* LiAg$_3$O$_2$ (Ibam), +2.25% biaxial strain in the (001) plane: r2SCAN meta-GGA theoretical smallest direct gap 1.015 eV
* BaSrTi$_2$O$_6$ (Fm$\bar{3}$m), at 7.5 GPa: PBEsol+U theoretical smallest direct gap 2.168 eV [measured: BaSrTi2O6 (alloy, Pm-3m): smallest direct gap 3.96 eV (film, optical transmittance)]
* MgCdHgSe3 (P3m1): GW (G₀W₀@PBEsol) theoretical smallest direct gap 0.762 eV
* SnGe3Te4 (Cm), +2.4% biaxial strain in the (001) plane, other dimensions held: DFT (PBEsol) theoretical smallest direct gap 0.366 eV
* Ge$_6$SSe$_2$Te$_3$ (C2): HSE06@PBE theoretical smallest direct gap 0.608 eV
* In2Al2P3Sb (Pm): DFT-LDA (remark: doubtful: the gap is so narrow that the bands may be crossed or inverted) theoretical smallest direct gap 0.062 eV
* InBAl4N6 (P3m1): DFT-LDA theoretical smallest direct gap 1.387 eV
* B3 AlP, +0.5% biaxial strain in the (110) plane: GW (G₀W₀@PBE) theoretical smallest direct gap 4.011 eV [measured: unstrained AlP (F-43m): smallest direct gap 3.62 eV]
* Cs$_2$Ag$_2$TiSe$_4$ (P4$_2$/mcm): DFT (PBEsol) theoretical smallest direct gap 1.587 eV
* Ga$_2$TeSe (P$\bar{6}$m2), -3% uniaxial strain along [1-100]: DFT-LDA theoretical smallest direct gap 0.162 eV [measured: GaTe0.5Se0.5 (alloy, monoclinic, C2/m): band gap 1.8 eV (nanostructure, photoluminescence)]
* WSSe, 2D sheet: WC theoretical smallest direct gap 1.700 eV
* K3AgO2 (Pn-3m), at 4 GPa: HSE06@PBE theoretical smallest direct gap 1.566 eV